First-principles data

With RPBE, we obtain for rock-salt CsH an elastic constant C33 of 14.9 GPa, an elastic constant C44 of 5.9 GPa and an elastic constant C66 of 5.9 GPa.
When MgF2 (P42/mnm) is measured, the C33 is 201 GPa (single crystal), the C44 is 55.2 GPa (single crystal, 298 K, ultrasonic pulse) and the C66 is 95.5 GPa (tetragonal, single crystal, 298 K). With BEEF-vdW, we obtain for rutile MgF2 (P42/mnm) an elastic constant C33 of 191 GPa, an elastic constant C44 of 52.3 GPa and an elastic constant C66 of 85.0 GPa.
Calculations on alpha-BiB3O6 (No. 5) with vdW-DF-cx yield an elastic constant C33 of 125 GPa, an elastic constant C44 of 16.6 GPa and an elastic constant C66 of 71.0 GPa.
Measurements on SnO2 (P42/mnm) find a C33 of 449 GPa (single crystal, ultrasonic pulse superposition), a C44 of 103.1 GPa (cassiterite (rutile structure), 298 K) and a C66 of 207.4 GPa (cassiterite (rutile structure), 298 K). With PBE+D3, we obtain for cassiterite (SnO2) an elastic constant C33 of 387 GPa, an elastic constant C44 of 87.4 GPa and an elastic constant C66 of 188 GPa.